Simulation summary

Experiment gives GaTe (monoclinic, C2/m) a density of 5.44 g/cm³.
Task: estimate the r2SCAN+rVV10 result for rock-salt GaTe (Fm-3m).
Answer: D$_{calc}$ 6.63 g/cm^3, formation energy with respect to competing phases 185 meV atom⁻¹, atomisation energy per atom 3.00 eV per atom and total DOS at the Fermi energy 0.36 per eV per atom

Task: estimate the r²SCAN result for KSe$_{3}$ (C2/m, monoclinic).
Answer: atomic volume 30 Å3/atom

Task: estimate the r²SCAN result for Ba$_{2}$Hf$_{3}$O$_{8}$ (C2/m, monoclinic).
Answer: D$_{calc}$ 7.31 g/cm^3, formation energy with respect to competing phases 104 meV atom⁻¹ and atomisation energy per atom 7.11 eV per atom

Task: estimate the r2SCAN+rVV10 result for RbCu$_{2}$I$_{2}$Br (Imm2, orthorhombic).
Answer: D$_{calc}$ 4.84 g/cm^3 and atomisation energy per atom 2.98 eV per atom

Q: What does r²SCAN give for A15 W$_{3}$Si (Pm$\bar{3}$n, cubic)?
A: The √⟨v_F²⟩ is 7.29 10⁵ m/s.

Q: What does HSE06 give for BaNiO3 (P63cm) (temperature: 300)?
A: The κ$_{L}$ along c at room temperature (HSE06, phonon BTE) is 37.56 W m⁻¹ K⁻¹.

Task: estimate the r²SCAN result for CaScRuH6 (F-43m).
Answer: atomic volume 9 Å3/atom

Task: estimate the r2SCAN+U result for Tl5V3O12 (Ia-3d).
Answer: K$_{0}$ 79 GPa

Task: estimate the r2SCAN, Reuss's bound at 300 K result for Be$_{2}$GeO$_{4}$ (I$\bar{4}$2d, tetragonal).
Answer: Reuss bulk modulus K$_{R}$ at room temperature (r2SCAN) 179.0 GPa

Task: estimate the HSE06 result for Ti(SeO3)2 (Pa-3).
Answer: calculated minimum vertical gap between the valence and conduction bands 4.34 eV

Task: estimate the r²SCAN result for Ti$_{2}$TaSb (P4$_{2}$/mmc, tetragonal).
Answer: E$_{form}$ -0.3 eV per atom

Q: What does r2SCAN+rVV10 give for CsInO2 (Pna21)?
A: The rigidity modulus is 17.1 GPa and the E is 45.9 GPa.

Task: estimate the strained cells' stresses (r2SCAN) result for K$_{2}$CdSn (Cmcm, orthorhombic) (temperature: 600, bands: hse06, carriers: electrons, doping: 19).
Answer: longitudinal elastic constant supplied to AMSET 27 GPa

Task: estimate the HSE06 result for GaSbTe (R$\bar{3}$m, rhombohedral).
Answer: calculated minimum vertical gap between the valence and conduction bands 0.64 eV

Task: estimate the HSE06 result for Be$_{2}$PN$_{3}$ (Imm2, orthorhombic) (temperature: 300).
Answer: κ$_{ph}$ at room temperature along the most thermally conductive direction, from the BTE at the HSE06 level 315.24 W m⁻¹ K⁻¹, isotopically pure mean κ$_{L}$ at room temperature (HSE06, BTE) 206.53 W m⁻¹ K⁻¹, HSE06-BTE ratio of four-phonon to total scattering for heat-conducting modes at room temperature 2.6 %, phonon mean free path at 50% cumulative lattice thermal conductivity at room temperature (BTE, HSE06) 151.4 nm, phonon thermal conductivity along a at room temperature from the BTE with HSE06 force constants 315.24 W m⁻¹ K⁻¹ and lattice thermal conductivity κ$_{b}$ at room temperature from HSE06 BTE calculations 153.95 W m⁻¹ K⁻¹

Q: What does r2SCAN+U give for LiFe$_{2}$CrV$_{2}$O$_{8}$ (P4$_{3}$2$_{1}$2, tetragonal)?
A: The spin-phonon frequency shift Δω at Γ is 46 cm-1 and the lowest Γ-point optical phonon frequency across both magnetic orders is 127 cm-1.

Task: estimate the r2SCAN+U result for Ca$_{2}$FeMo$_{3}$O$_{12}$ (C2/c, monoclinic).
Answer: K$_{0}$ 92 GPa

Q: What does HSE06 give for Cs$_{2}$HgSiTe$_{4}$ (C2/c, monoclinic)?
A: The calculated band gap is 1.6 eV.

Task: estimate the r²SCAN result for YBeTaO$_{5}$(11$\bar{2}$) surface (C2/c, monoclinic) (remark: perhaps lowered by a distortion).
Answer: surface energy σ 0.9 J/m^2

Q: What does optB86b-vdW give for Ba3BiAu3F3 (R-3m)?
A: The magnetic moment is 0.0 μB per atom.

Task: estimate the HSE06 result for Al$_{4}$GeO$_{8}$ (P$\bar{4}$m2, tetragonal) (temperature: 300).
Answer: κ$_{ph}$ at room temperature along the most thermally conductive direction, from the BTE at the HSE06 level 34.51 W m⁻¹ K⁻¹, isotopically pure mean κ$_{L}$ at room temperature (HSE06, BTE) 34.17 W m⁻¹ K⁻¹, HSE06-BTE ratio of four-phonon to total scattering for heat-conducting modes at room temperature 1.8 %, phonon mean free path at 50% cumulative lattice thermal conductivity at room temperature (BTE, HSE06) 133.6 nm, phonon thermal conductivity along a at room temperature from the BTE with HSE06 force constants 34.51 W m⁻¹ K⁻¹ and lattice thermal conductivity κ$_{b}$ at room temperature from HSE06 BTE calculations 34.51 W m⁻¹ K⁻¹

Measurements on WSi2 (I4/mmm) find a work function of 4.7 eV (approximate mid-value of reported values).
Task: estimate the r²SCAN result for the (001) surface of tetragonal WSi2 (I4/mmm).
Answer: workfunction 4.6 eV

Task: estimate the Boltzmann equation in PET-MAD, on a structure that the potential relaxed and DFT didn't, with Hg's mass set to 24.3 result for ordered Mg$_{2.75}$Hg$_{0.25}$As$_{2}$ (C2, monoclinic) (temperature: 300, mass of: Hg, mass: 24.3).
Answer: wave-like tunneling fraction of κ$_{L}$ at room temperature from the Boltzmann transport equation with a machine learning potential and one element's atomic mass altered 15.60 %, 4ph share of the total scattering rate of heat-carrying phonons at room temperature (phonon BTE with an ML potential, mass substitution on one element) 9.0 %, mean free path above which phonons carry half of the heat at room temperature (Boltzmann transport equation, machine-learned potential, altered mass for one element) 78.1 nm, lattice thermal conductivity along the a axis at room temperature from the Boltzmann transport equation using a machine learning interatomic potential, with the mass of one element altered 2.60 W m⁻¹ K⁻¹, lattice thermal conductivity along the b axis at room temperature from the Boltzmann transport equation using a machine-learning potential with the atomic mass of one element changed 2.34 W m⁻¹ K⁻¹ and phonon thermal conductivity in the c direction at room temperature from the Boltzmann transport equation using a machine-learned interatomic potential, with one element's mass altered 2.55 W m⁻¹ K⁻¹

In the lab, Pt2Si (I4/mmm) shows a volume of 15.49 Å³/atom (diffraction) and a formation enthalpy of -0.64 eV/atom (298.15 K, calorimetry).
Task: estimate the a learned potential, on a structure that the potential relaxed and DFT didn't result for Pt$_{2}$Si (Pnnm, orthorhombic).
Answer: volume of the MLFF-optimized structure without DFT optimization 14.94 Å3/atom, formation energy from a machine-learning potential on its own relaxed structure without DFT relaxation -0.526 eV per atom and MLIP energy above competing phases (MLIP-relaxed structure, no DFT relaxation) 129 meV atom⁻¹